Cr1 Ge3 La1 (P6$_{3}$/mmc) / revPBE / magnetization M: 0.25 Bohr magnetons per atom; vs experiment: saturation moment per atom = 0.25 μB (hexagonal)
Ba2 Ir1 O6 Sr1 (Fm-3m) / LAK (remark: not the ground state) / magnetization M: 0.30 Bohr magnetons per atom
cobalt aluminide (R-3m) / r²SCAN / magnetization M: 0.59 Bohr magnetons per atom
Cr1 N3 Ta2 (P-6) / GGA-PBE / magnetization M: 0.20 Bohr magnetons per atom
MoSnO4 (Pmn21) / GGA-PBEsol / magnetization M: 0.33 Bohr magnetons per atom
Hf1 S2 Se2 V1, two-dimensional (2D) nanosheet, under an in-plane biaxial strain of +1% / GGA-PBEsol / magnetization M: 0.18 Bohr magnetons per atom
Fe5 Ni2 Pd2 Pt1 (P4mm), cell parameters taken from Fe$_{5}$Co$_{2}$PtNi$_{2}$ / LDA / magnetization M: 1.64 Bohr magnetons per atom
Fe1 Mn1 Si1 (P6$_{3}$/mmc), cell parameters taken from MnFeGe / GGA-PBEsol / magnetization M: 0.90 Bohr magnetons per atom